First-principles data

Bi1 Pd2 Y5 in I4/mcm, No. 140 was studied in r2SCAN, where its volume-normalized absorption cross section of a small nanosphere in water (400–700 nm) equals 21 μm²/μm³ and its volume-normalized absorption cross section of a small nanosphere in water (700–1350 nm) equals 6.5 μm²/μm³. Within r2SCAN, Ba1 Rh2 Si2 in P21/c, No. 14 is found to have an elastic constant C46 of -3.1 GPa. Au2 Sn1 Te1 in P21/m, No. 11 was studied in r2SCAN+rVV10, where its cell volume per atom equals 24 Å^3/atom. Ba8 In2 Sn1 in C2/m, No. 12 was studied in r2SCAN, where its formation enthalpy equals -0.4 eV atom⁻¹. Within r2SCAN, Y4CuGa12 in Im-3m is found to have an elastic constant C11 of 127 GPa, an elastic constant C12 of 57.4 GPa and an elastic constant C44 of 48.6 GPa. Cl6 Fr3 Np1 in C2/m, No. 12 was studied in r2SCAN+U, where its d_NN(Np–Cl) equals 2.75 Å and its d_NN(Fr–Cl) equals 3.44 Å. Ca5 Cl12 Mg1 in C2/m, No. 12 was studied in r2SCAN+rVV10, where its principal EFG component V_zz at the Mg site equals 0.39 ×10²¹ V/m², its quadrupole asymmetry parameter for magnesium equals 0.01, its Mg NQCC (absolute value) equals 1.89 MHz and its highest zero-field quadrupole resonance frequency of the Mg nuclei equals 0.568 MHz. Within r2SCAN, Au2 Ca1 In4 Sr1 in Amm2, No. 38 is found to have a resistivity × MFP, worst axis of 28.1 ×10⁻¹⁶ Ω m². Ca3 Ce1 N6 Pu2 in C2/m, No. 12 was studied in r2SCAN, where its number of electrons in occupied 5f states per Pu atom equals 4.9, its normalized first moment of the occupied Pu 5f projected density of states about the VBM equals -1.41 eV, its number of electrons in occupied 2p states per N atom equals 4.1 and its normalized first moment of the occupied N 2p projected density of states about the VBM equals -2.42 eV. Within r2SCAN, Au1 La5 Ni2 in I4/mcm, No. 140 is found to have a shear modulus of 6.9 GPa, a modulus of elasticity of 19.9 GPa, a Poisson's ratio of 0.43, a theoretical density of 7.78 g cm⁻³, a bulk modulus under hydrostatic loading of 49.5 GPa and a universal anisotropy factor A_U of 0.40. Mo1 Pt6 Zn1 in P4/mmm, No. 123 was studied in r2SCAN, where its volume-normalized absorption cross section of a small nanosphere in water (400–700 nm) equals 7.5 μm²/μm³ and its volume-normalized absorption cross section of a small nanosphere in water (700–1350 nm) equals 2.6 μm²/μm³. Within r2SCAN, Ba1 Ga3 In1 in I4mm, No. 107 is found to have an average partial charge on barium by Bader partitioning of 1.23 e, an average partial charge on indium by Bader partitioning of -0.30 e and an average partial charge on gallium by Bader partitioning of -0.31 e. ZrSnTe in P4/nmm was studied in r2SCAN, where its mean Zr Bader volume equals 15.9 Å^3, its mean Sn Bader volume equals 25.4 Å^3 and its mean Te Bader volume equals 32.4 Å^3. Cu1 N2 Ti4 Zn1 in P-6m2, No. 187 was studied in r2SCAN, where its real part of the relative permittivity at 633 nm equals 2.0 and its imaginary relative permittivity (2nk) at 633 nm equals 17. Within r2SCAN+rVV10, C8H10O4 in P-1, No. 2 is found to have a cell volume per atom of 9 Å^3/atom. As measured, it has a volume of 9.17 Å³/atom (173 K, diffraction). Within r2SCAN with spin–orbit coupling, F6 Pd1 Ta1 in I4/mmm, No. 139 is found to have a μ₀M_spin of 0.07 T. Within r2SCAN, Mg2ZrPd3 in P4/mmm is found to have a resistivity × MFP, worst axis of 18.5 ×10⁻¹⁶ Ω m². Cr3 Mn3 O8 in C2/m, No. 12 was studied in r2SCAN+U shifted to the HSE06 gap, where its refractive index n at 22° from [100] (λ = 589 nm) equals 2.13, its index of refraction for b-polarized light (589 nm) equals 2.18 and its 589 nm refractive index for polarization 12° off the c-axis equals 2.21. RbRuAsO6 in P312 was studied in r2SCAN, where its principal EFG component V_zz at the Rb site equals -1.65 ×10²¹ V/m², its quadrupole asymmetry parameter for rubidium equals 0.00, its Rb NQCC (absolute value) equals 5.32 MHz, its highest zero-field quadrupole resonance frequency of the Rb nuclei equals 2.66 MHz, its principal EFG component V_zz at the Ru site equals -40.6 ×10²¹ V/m² and its quadrupole asymmetry parameter for ruthenium equals 0.00. Within r2SCAN shifted to the HSE06 gap with spin–orbit coupling, Ac1 Li1 O6 Pu1 in P312, No. 149 is found to have an ordinary index n_o at 589 nm (E ⊥ c) of 2.70 and a real part of the refractive index for E ∥ c at 589 nm of 2.19. Tl2GaCl3 in Immm was studied in r2SCAN+rVV10, where its principal EFG component V_zz at the Tl site equals 2.11 ×10²¹ V/m², its quadrupole asymmetry parameter for thallium equals 0.39, its principal EFG component V_zz at the Ga site equals 1.31 ×10²¹ V/m², its quadrupole asymmetry parameter for gallium equals 0.46, its Ga NQCC (absolute value) equals 5.42 MHz and its highest zero-field quadrupole resonance frequency of the Ga nuclei equals 2.80 MHz. Cs4 S5 U1 in I4, No. 79 was studied in r2SCAN+rVV10 shifted to the HSE06 gap, where its static index of refraction (electronic only) equals 2.07, its high-frequency dielectric constant ε_∞ equals 4.31, its refractive index at 589 nm equals 2.25, its long-wavelength Δn equals 0.130, its refractive-index anisotropy at 589 nm equals 0.182 and its threshold energy for direct absorption of 1 per micrometer equals 2.50 eV. Pd2 Sb1 Sc1 in Pmmn, No. 59 was studied in r2SCAN, where its reflectivity for light of wavelength 450 nm equals 47 %, its reflectivity for light of wavelength 550 nm equals 49 %, its reflectivity for light of wavelength 633 nm equals 52 % and its reflectivity for light of wavelength 650 nm equals 53 %. Ag1 Cs1 Pa1 Te4 in P21/m, No. 11 was studied in r2SCAN+rVV10, where its number of electrons in occupied 5p states per Cs atom equals 6.0, its centroid of the occupied Cs 5p PDOS (E_F = 0) equals -9.22 eV, its number of electrons in occupied 4d states per Ag atom equals 9.8, its centroid of the occupied Ag 4d PDOS (E_F = 0) equals -4.96 eV, its number of electrons in occupied 6d states per Pa atom equals 2.9 and its number of electrons in occupied 5f states per Pa atom equals 1.8.